First-principles data

Crystal & Symmetry & Case & Method & Remark & Result & measured \\
\hline
Cd4Se3Te & Cm, monoclinic & +1.2% biaxial strain parallel to (100) & DFT (PBEsol) & - & average volume per atom 30.1 Å³ per atom & - \\
rubidium cadmium bismuth bromide (RbCdBiBr6) & P312, trigonal & - & PET-OMAD-S (machine-learned potential) & - & C44 4.78 GPa; VRH Poisson's ratio 0.338; longitudinal sound speed in the polycrystalline material 1.970 km/s; polycrystalline shear wave velocity 0.974 km/s; elastic-constant Debye temperature TD 97.09 K & - \\
B2 GaCo & - & -1.5% biaxial strain parallel to (111) & OFR2 & - & computed energy band gap 0.00 eV & - \\
LiGeBiTe3 & P3m1 & - & r2SCAN meta-GGA & - & C13 16.84 GPa; C33 44.74 GPa; C44 5.79 GPa; VRH Poisson's ratio 0.320; longitudinal sound speed in the polycrystalline material 2.772 km/s; polycrystalline shear wave velocity 1.426 km/s & - \\
InSH & Pm, monoclinic & uniaxial strain ε = -1% along [001] & rev-vdW-DF2 & - & average volume per atom 22.7 Å³ per atom & - \\
Y2C3N6 & C2/m & - & TM & - & computed energy band gap 2.35 eV & - \\
SnHgCu2S2Se2 & P1, triclinic & 4 GPa & DFT (PBEsol) & - & reflectance at 589 nm 33.02 %; refractive index n (λ = 589 nm) 3.272; imaginary part of the refractive index at 589 nm 1.136; refractive index n (λ = 193 nm) 1.956; imaginary part of the refractive index at 193 nm 1.924 & - \\
AlGa2PSe3 & Cm, monoclinic & - & SCAN+rVV10 & - & computed energy band gap 0.84 eV & - \\
Ge4SiC & P3m1, trigonal & 15 GPa & r2SCAN meta-GGA & - & computed energy band gap 0.00 eV & - \\
Sb2As2Te3 & Pm, monoclinic & 6 GPa & rev-vdW-DF2 & doubtful & electronic DOS in a window of about ±0.4 eV centered on the Fermi energy 0.228 states/eV per atom & - \\
indium scandium nitride (InSc4N5) & I4/m, tetragonal & +1.5% biaxial strain parallel to (001) & DFT (PBEsol) & - & hole effective mass (harmonic mean over directions) 0.434 m_e; E_strain 6.048 meV per atom; mean in-plane stress σ∥ (positive = tensile) 5.641 GPa & - \\
1T-hafnium disulphide & - & - & r2SCAN+rVV10 & - & average volume per atom 22.2 Å³ per atom & - \\
Ga2AlN2P & Imm2 & - & DFT-LDA & - & polycrystalline shear wave velocity 4.194 km/s; elastic-constant Debye temperature TD 582.4 K & - \\
Ge7Si & Cm, monoclinic & uniaxial strain ε = +1.5% along [100] & PET-OMAD-S (machine-learned potential) & - & average volume per atom 22.6 Å³ per atom & - \\
InSb & Cmcm & +1% biaxial strain in the (010) plane & r2SCAN meta-GGA & - & electronic DOS in a window of about ±0.4 eV centered on the Fermi energy 0.386 states/eV per atom; E_strain 1.467 meV per atom; mean in-plane stress σ∥ (positive = tensile) 0.700 GPa & - \\
hafnium niobium nitride (Hf3Nb2N5) & C2/m, monoclinic & - & LAK & - & electronic DOS in a window of about ±0.2 eV centered on the Fermi energy 0.280 states/eV per atom & - \\
BaPbTi2O6 & Pmm2 & - & r2SCAN meta-GGA & doubtful & conduction-band effective mass 0.76 m_e & - \\
Pd4ZrV2Ge2Si2 & Immm, orthorhombic & - & HSE06 hybrid DFT & - & net magnetization 0.47 Bohr magnetons per atom & - \\
Sr4Ga2C & I41/amd & - & r2SCAN meta-GGA & - & density ρ 3.929 g/cm^3; ⟨dNN⟩ 2.795 Å; lattice parameter a 5.200 Å; c lattice constant 31.38 Å; mean bond length between the Ga site and its 12 nearest neighbours 3.652 Å & - \\
RhAg3Cu4 intermetallic & P2/m, monoclinic & - & DFT (PBEsol) & - & elastic-constant Debye temperature TD 316.2 K & - \\
ruthenium boride (Ru2B3) & P63/mmc, hexagonal & 10 GPa & r2SCAN meta-GGA & - & computed energy band gap 0.00 eV & - \\
lead manganese zinc fluoride (PbMnZnF6) & P312, trigonal & - & DFT (PBEsol) & - & E_form -2.30 eV per atom & - \\
barium iron lead oxide (Ba2FePbO6) & P4/mmm, tetragonal & - & mBEEF & - & net magnetization 0.38 Bohr magnetons per atom & - \\
MoCo4Al5 intermetallic & P4/mmm, tetragonal & - & rev-vdW-DF2 & - & computed energy band gap 0.00 eV & - \\
Pd3In2Sn3 intermetallic & R-3m, rhombohedral & 20 GPa & r2SCAN meta-GGA & - & relative change in volume ΔV/V0 -15.13 % & - \\
Nb3ZrC2P2 & P3m1, trigonal & - & r2SCAN meta-GGA & - & average volume per atom 14.1 Å³ per atom & - \\
cesium nickel oxide (CsNiO2) & Cmcm, orthorhombic & alternating spin-up and spin-down (110) planes & r2SCAN meta-GGA & - & density ρ 4.257 g/cm^3; ⟨dNN⟩ 2.102 Å & - \\
Ag2HgGeSOTe2 & P1 & +1% biaxial strain in the (001) plane & DFT (PBEsol) & doubtful & minimum first-shell distance around Ag 2.407 Å & - \\
Ge6SiC & P3m1, trigonal & - & HSE06 hybrid DFT & - & electronic DOS in a window of about ±0.2 eV centered on the Fermi energy 0.045 states/eV per atom & - \\
L10 PtNi & P4/mmm, tetragonal & - & WC & - & electronic DOS in a window of about ±0.2 eV centered on the Fermi energy 1.507 states/eV per atom; Fermi velocity averaged over the Fermi surface 3.156 10⁵ m/s; DOS spin polarization near EF -47.21 %; maximum atom-resolved spin moment 0.712 Bohr magnetons & Ni0.5Pt0.5 (alloy, Fm-3m): ordered moment = 0.28 μB (for Ni, magnetic diffuse neutron scattering) \\
MgGa2GeO6 & R3 & - & r2SCAN meta-GGA & - & E_form -2.23 eV per atom & - \\
Ag6Ge2O7 & P21, monoclinic & uniaxial strain ε = -1% along [001] & PET-OMAD-S (machine-learned potential) & - & E_strain 0.079 meV per atom; stress along the uniaxial loading direction (positive for tension) -0.245 GPa & - \\